First-principles data

LaPrCl6 in P-6, +2.4% biaxial strain in the (0001) plane by PET-OMat-S (machine-learned potential) -> volume per atom 27.7 A^3/atom
ordered Sn0.5Ge0.5 in P3m1 by r2SCAN -> volume per atom 28.9 A^3/atom
Cs2LiInCl6 in R-3m by PBE -> volume per atom 30.2 A^3/atom; vs experimental value: volume 28.02 Å³/atom (diffraction)
Ba3SnTi2O9 in P4/mmm, 16 GPa by PBE -> volume per atom 12.4 A^3/atom
Ag3Al in Fm-3m by AM05 -> volume per atom 16.4 A^3/atom
FeNiB in Ima2, at 16 GPa by PET-OMat-S (machine-learned potential) -> volume per atom 8.4 A^3/atom
ordered BaCl0.4Br1.6 in P4/n by r2SCAN -> volume per atom 35.5 A^3/atom
Ca4CI4 in I4/mmm by PBE -> volume per atom 30.1 A^3/atom
CdZn7S6Te2 in P3m1 by PBEsol -> volume per atom 21.9 A^3/atom
Ti7NiSi8 in Pm, -1.5% biaxial strain in the (001) plane by PBE -> volume per atom 14.5 A^3/atom
CoNi2Cu2 in R3m, ε_biax = -0.75% in the (0001) plane by PBEsol -> volume per atom 10.6 A^3/atom
zinc-blende gallium(III) nitride in F-43m by r2SCAN+D4 -> volume per atom 11.3 A^3/atom; vs experimental value: GaN (P63mc): volume 11.52 Å³/atom (diffraction)
InGaO3 in Cm by PBE -> volume per atom 12.7 A^3/atom; vs experimental value: InGaO3 (P63/mmc): volume 11.42 Å³/atom (diffraction)
Ba3ZrTi2O9 in P4mm, ε_biax = -3.6% in the (001) plane by CHGNet 0.3.0 (machine-learned potential) -> volume per atom 14.4 A^3/atom
nitratine (nitrate of soda) in R-3c by PBE+D3 -> volume per atom 12.4 A^3/atom; vs experimental value: volume 12.48 Å³/atom (293 K, diffraction)
Pt2Ni2GeSi3 in Pm, ε_biax = -0.8% in the (001) plane by PBEsol -> volume per atom 13.6 A^3/atom